When Co2Si (dicobalt silicide) (space group P63/mmc, #194) (at 10 GPa) is calculated with MACE-MPA-0 (machine-learned potential), the V/N is 10 A^3/atom. When Co2Si (Pnma) at ambient pressure is measured, the volume is 10.89 Å³/atom (diffraction).
We ran PBEsol on NTa4 (space group Pm-3m, #221) and found that its V/N is 15 A^3/atom.
When Ga2NP (space group P3m1) is calculated with PBEsol, the V/N is 15 A^3/atom.
We ran PBE on Co2HfP12 (space group C2/c, #15) and found that its V/N is 15 A^3/atom.
We ran SevenNet-l3i5 (machine-learned potential) on GaN3ScY (space group P3m1, #156) (biaxial ε_∥ = -1.2%, (0001) plane) and found that its V/N is 12 A^3/atom.
We ran PBE+U on Ca3FFeO4 (space group I4/mcm, #140) and found that its V/N is 13 A^3/atom.
When Ge8Mo3Ti (space group Pm, #6) (under uniaxial strain of -3% in the [100] direction) is calculated with PBEsol, the V/N is 15 A^3/atom.
When CCr2N (space group R-3m, #166) (ferromagnetic) is calculated with PBEsol, the V/N is 8 A^3/atom.
When Bi3SbTe6 (space group Pm, #6) (under uniaxial strain of +2.4% in the [100] direction) is calculated with r2SCAN+D3(BJ), the V/N is 35 A^3/atom.
We ran SevenNet-0 (machine-learned potential) on Co7PtSi4 (space group Pmm2, #25) and found that its V/N is 11 A^3/atom.
When HfZr2TiSi8 (space group Cm) is calculated with SevenNet-0 (machine-learned potential), the V/N is 16 A^3/atom.
When L12 Al3Lu (biaxial ε_∥ = +1%, (001) plane) is calculated with PBEsol, the V/N is 18 A^3/atom.
We ran PBE on SrTi2PbO6 (space group P4/mmm) (at 2 GPa) and found that its V/N is 12 A^3/atom.
We ran PBEsol on Au3Cu2Pd2Si3 (space group P2/m, #10) and found that its V/N is 15 A^3/atom.
We ran r2SCAN on Hg2Sr (space group P6/mmm, #191) and found that its V/N is 29 A^3/atom. When Hg2Sr (P6/mmm) is measured, the volume is 27.13 Å³/atom (diffraction).
We ran r2SCAN on MoW5 (space group Cmmm, #65) and found that its V/N is 16 A^3/atom.
When FeNi (space group P4mm, #99) is calculated with LDA, the V/N is 10 A^3/atom. In the lab, FeNi (P4/mmm) shows a volume of 11.49 Å³/atom (diffraction).
We ran PBE on B2 IrAl (space group Pm-3m) and found that its V/N is 14 A^3/atom.
When GeO5W (space group Pmma, #51) is calculated with LDA, the V/N is 11 A^3/atom.
We ran PBEsol+D3(BJ) on wurtzite boron arsenide and found that its V/N is 13 A^3/atom. Measurements on BAs (F-43m) find a volume of 13.63 Å³/atom (diffraction).
When AgAsSe2 (space group R-3m, #166) (at 0.5 GPa) is calculated with r2SCAN, the V/N is 21 A^3/atom. In the lab, AgAsSe2 (R-3m) at ambient pressure shows a volume of 22.54 Å³/atom (diffraction).
When As2Ga2In2PSb (space group Pmm2, #25) (under uniaxial strain of +1.6% in the [001] direction) is calculated with PBEsol, the V/N is 26 A^3/atom.
When CuGd2S4 (space group I4/mmm, #139) is calculated with SevenNet-0 (machine-learned potential), the V/N is 21 A^3/atom.
We ran PET-OMAD-S+D3(BJ) (machine-learned potential) on Ge4SiSn3 (space group P3m1, #156) (biaxial ε_∥ = -2.4%, (11-20) plane) and found that its V/N is 25 A^3/atom.
When GdTe2Y (space group P-6m2, #187) (biaxial ε_∥ = +1.2%, (11-20) plane) is calculated with PBEsol, the V/N is 29 A^3/atom.
When Sn6S5Se (space group C2/m) is calculated with PBE, the V/N is 25 A^3/atom.
We ran PBEsol on AlGaInN4Sc (space group Imma, #74) (biaxial ε_∥ = +0.8%, (010) plane) and found that its V/N is 10 A^3/atom.
We ran PBEsol on BaFe2I2P2 (space group Immm, #71) (ferromagnetic (001) planes stacked antiferromagnetically) and found that its V/N is 26 A^3/atom.
We ran optB88-vdW on Cu6AlSn (space group Pmm2) and found that its V/N is 14 A^3/atom.
We ran PBEsol on Y2O2Se (yttrium oxyselenide) (space group P-3m1, #164) (under uniaxial strain of +2% in the [0001] direction) and found that its V/N is 17 A^3/atom.
We ran MACE-MPA-0 (machine-learned potential) on Co2IrPdSi8 (space group P4/mmm, #123) and found that its V/N is 14 A^3/atom.
When Li2MnNbO4 (space group Imma, #74) is calculated with MACE-MPA-0 (machine-learned potential), the V/N is 11 A^3/atom.